According to GGA-PBEsol, trigonal Al$_3$P$_2$Sb (space group P3m1) (remark: doubtful: the gap is so narrow that the bands may be crossed or inverted) has a theoretical smallest direct gap of 0.695 eV.
At the GGA-PBE level, BaS (space group Fm-3m) (on the lattice of SrS) shows a shear modulus (Hill average) of 29.93 GPa, a Young's modulus (Hill average) of 80.43 GPa, an elastic constant C11 of 197.3 GPa, an elastic constant C12 of 30.14 GPa and an elastic constant C44 of 12.49 GPa.
At the HSE06@PBE level, zinc-blende AlP (space group F-43m) shows a theoretical band gap of 2.30 eV. Measurements on it find a band gap of 2.45 eV (300 K, indirect absorption edge).
According to GGA-PBE, rhombohedral AlH$_3$ (space group R$\bar{3}$c) (pressure: 5 GPa) has an electron effective mass of 0.33 electron masses.
According to r²SCAN, AlB2-type MoB$_2$ (remark: without LO-TO splitting) has a highest zone-center phonon of 867 cm⁻¹.
At the HSE06@PBE level, CsBr (space group Pm-3m) (on the lattice of CsCl) shows a theoretical band gap of 5.73 eV. Experimentally, unstrained CsBr (CsCl type, Pm-3m) has a band gap of 7.3 eV (mostly low-temperature values).
At the GGA-PBEsol level, rhombohedral CsYTe$_2$ (space group R$\bar{3}$m) shows a static dielectric constant of 13.3.
At the GGA-PBE level, rock salt KBr (pressure: 1.5 GPa) shows a shear modulus (Hill average) of 8.88 GPa, a Young's modulus (Hill average) of 23.27 GPa, an elastic constant C11 of 47.62 GPa, an elastic constant C12 of 6.78 GPa and an elastic constant C44 of 4.69 GPa. Experiment gives KBr (Fm-3m) at ambient pressure a shear modulus of 7.9 GPa (298 K, Hill average of single-crystal elastic constants, ultrasonic), a Young's modulus of 27.4 GPa, a C12 of 5.8 GPa (adiabatic) and a C44 of 5.05 GPa (single crystal, 293 K, ultrasonic). Experiment gives KBr (NaCl type, Fm-3m) at ambient pressure a C11 of 35 GPa (single crystal).
According to PBE+D3, Cs3Sb (space group P63/mmc) has a volume of 57.5 Å³ per atom.
According to r²SCAN, cubic AgI (space group F$\bar{4}$3m) has a density of 5.499 g/cm³, a mean distance to the nearest neighbour of 2.845 Å, a lattice constant a of 6.570 Å and a mean distance from the Ag site to its 4 nearest neighbours of 2.845 Å. When it is measured, the density is 5.667 g/cm³ (B3, polycrystal) and a = 6.473 Å (sphalerite, 298 K).
At the GGA-PBEsol level, Li4HI3 (space group Pm-3m) shows a formation energy of -0.98 eV per atom.
According to GGA-PBEsol, willemite-II Si$_3$N$_4$ has a volume of 9.6 Å³ per atom. Experiment gives Si3N4 (P63/m) a volume of 10.40 Å³/atom (295 K, diffraction).
At the GGA-PBEsol level, half-Heusler ZrCoSb (space group F$\bar{4}$3m) shows an electron effective mass of 1.68 electron masses.
At the PET-OMAD-S (machine-learned potential) level, α-Sn (space group Fd-3m) (at 2 GPa) shows a volume of 33.2 Å³ per atom. Experimentally, Sn (Fd-3m) at ambient pressure has a volume of 34.19 Å³/atom (diffraction).
According to GGA-PBEsol, Hf4Si3GeS4 (space group I-42m) has a transverse speed of sound in a polycrystal of 3.438 km/s and an elastic Debye temperature of 446.6 K.
At the HSE06+D3(BJ) level, wurtzite ZnO shows a theoretical band gap of 2.51 eV. In the lab, it shows a band gap of 3.2 eV (300 K).